UIrAl (space group No. 189); N12; magnetic moment 0.60 Bohr magnetons per atom [measured: net moment 0.32 μB/atom (at a low temperature, by magnetisation measurements, on a single crystal)]
Os4Au5 (space group No. 139); r2SCAN meta-GGA; formation energy per atom 0.52 eV atom⁻¹
LiRuO3 (space group R-3c); SevenNet-l3i5 (machine-learned potential); cell volume per atom 10.1 Å3/atom
HfPo (space group Fm-3m); OFR2 (remark: doubtful); Fermi-surface average of vF 5.230 10⁵ m/s
MoSn2S4Se2 (space group No. 12), biaxial ε∥ = +1%, (001) plane; r2SCAN+rVV10; magnetic moment 0.22 Bohr magnetons per atom
Pb2SnTi3O9 (space group No. 65); MACE-MPA-0 (machine-learned potential); lowest ω_opt(Γ) (< 0 if imaginary) -182.7 1/cm
CaCoF6 (space group No. 166); PET-OMat-S (machine-learned potential); cell volume per atom 11.9 Å3/atom
In2Ga3P5 (space group Cm), +1.2% uniaxial strain along [010]; r2SCAN meta-GGA; theoretical lowest direct band-gap energy E_dir 1.613 eV [measured: Ga0.6In0.4P (alloy, F-43m): band gap 1.85 eV (approximate; 30-35 nm film made by In ion implantation of GaP(111) and annealing)]